{"formula": "BaAlGa3O7", "sg": "P63, no. 173", "xc": "DFT-r2SCAN", "E_form [eV/atom]": -2.57}
{"formula": "Ga5As3Sb2", "sg": "I-4m2, no. 119", "xc": "HISS", "calculated VBM–CBM gap [eV]": 1.13, "expt.": "GaAs0.6Sb0.4 (alloy, F-43m): band gap = 0.95 eV (298 K, E0 transition; flash-evaporated films and bulk samples, optical measurement)"}
{"formula": "WO2F2", "case": "Nb substituting for W in a sheet, 25% Nb", "xc": "DFT-HSE06", "remark": "doubtful", "calculated largest gap near E_F [eV]": 1.600}
{"formula": "Sc4PS4", "sg": "I4/m, no. 87", "case": "neutral P vacancy, 36-atom cell, from the pure elements", "xc": "PET-OMAD-S (machine-learned potential)", "ΔE_f [eV]": 2.39}
{"formula": "TiVC (1 1 0)", "sg": "I-42d, no. 122", "case": "7.3 Å film", "xc": "DFT-PBEsol", "net magnetic moment μ [μ_B/atom]": 0.19}
{"formula": "FePd2Ni5", "sg": "I4/mmm, no. 139", "case": "neutral Ni vacancy (next to 4 Fe and 8 Ni), 32-atom cell, from the pure elements", "xc": "DFT-PBEsol", "ΔE_f [eV]": 2.02}
{"formula": "MgCd2S2Te (11-20)", "sg": "P3m1, no. 156", "case": "8.5 Å film", "xc": "r2SCAN+D4+SOC", "remark": "doubtful: it includes the strain energy of another functional's geometry", "surface energy γ [J m-2]": 0.42}
{"formula": "Co2AlSiGe", "sg": "Cm, no. 8", "xc": "DFT-r2SCAN", "density [g/cm³]": 6.483, "average nearest-neighbor distance [Å]": 2.323, "mean interatomic distance between silicon and its 11 nearest neighbouring atoms [Å]": 2.572, "mean interatomic distance between germanium and its 11 nearest neighbouring atoms [Å]": 2.598}
{"formula": "zinc metastannate", "sg": "Pnc2, no. 30", "xc": "DFT-PBEsol", "remark": "without LO-TO splitting", "maximum zone-center phonon frequency (no LO-TO splitting) [cm^-1]": 668}
{"formula": "CsCl-type VRu", "case": "Mn atom occupying a vanadium lattice site, 12.5% Mn", "xc": "TM", "spin polarisation near the Fermi level [%]": 31.02, "net spin magnetic moment per cell [μB]": 7.244, "largest local spin magnetic moment μ_spin [μB]": 3.568}
{"formula": "PdAl", "sg": "P213", "case": "Ge substituting for Pd, 1 in 16", "xc": "DFT-r2SCAN", "mean density of states in a window of roughly ±0.4 eV centred on E_F [states/eV per atom]": 0.204}
{"formula": "La3BiS2 (11-20)", "sg": "P-3m1, no. 164", "case": "8.6 Å film", "xc": "DFT-r2SCAN", "electron work function [eV]": 2.76}
{"formula": "Ti5Mo (1 1 0)", "sg": "P-1, no. 2", "case": "7.9 Å film", "xc": "DFT-r2SCAN", "surface energy γ [J m-2]": 2.39}
{"formula": "La2Ni4AgP3", "sg": "P-4m2, no. 115", "case": "neutral La-on-Ni antisite (site 1 of 3), 30-atom cell, from the pure elements", "xc": "DFT-PBEsol", "ΔE_f [eV]": 2.52}
{"formula": "LaPdCuSn2 (0 1 0)", "sg": "P21/m, no. 11", "case": "6.7 Å film", "xc": "r2SCAN+SOC", "electron work function [eV]": 3.98}
{"formula": "neodymium oxysulfide", "sg": "P-3m1, no. 164", "xc": "TASK", "largest local spin magnetic moment μ_spin [μB]": 2.871}
{"formula": "AgIn5", "sg": "P4/mmm, no. 123", "case": "Cd atom occupying an In lattice site (site 3 of 3), 1 in 20", "xc": "DFT-HSE06", "substitution energy [eV]": 0.00}
{"formula": "Ba2AgZn3In4", "sg": "C222, no. 21", "case": "Ga atom occupying an In lattice site (site 2 of 3), 1 in 12", "xc": "PET-MAD-S 1.6 (machine-learned potential)", "substitution energy [eV]": 0.23}
{"formula": "MgLaSn (1 0 0)", "sg": "P4/nmm, no. 129", "case": "4.6 Å film", "xc": "DFT-HSE06", "calculated VBM–CBM gap [eV]": 0.00}
{"formula": "TiMo2", "sg": "I4/mmm", "case": "(110) surface, 4.4 Å film", "xc": "DFT (LDA)", "mean density of states in a window of roughly ±0.2 eV centred on E_F [states/eV per atom]": 1.649}
{"formula": "iridium diphosphide", "sg": "P21/c, no. 14", "xc": "DFT (LDA)", "remark": "doubtful: it includes the strain energy of another functional's geometry", "E_form [eV/atom]": -0.80}
{"formula": "Ag4TeO4S", "sg": "P213, no. 198", "xc": "rMS-RPBEl", "remark": "doubtful: it includes the strain energy of another functional's geometry", "E_form [eV/atom]": -0.55}
{"formula": "CsFeI3", "sg": "C2/m, no. 12", "xc": "DFT-r2SCAN", "E_form [eV/atom]": -1.10}
{"formula": "orthorhombic silver gallium sulfide (0 1 0)", "case": "7.9 Å film", "xc": "DFT-HSE06", "calculated VBM–CBM gap [eV]": 2.86, "expt.": "AgGaS2 (Pna21): band gap = 2.7 eV (nanostructure, 295 K, optical absorption)"}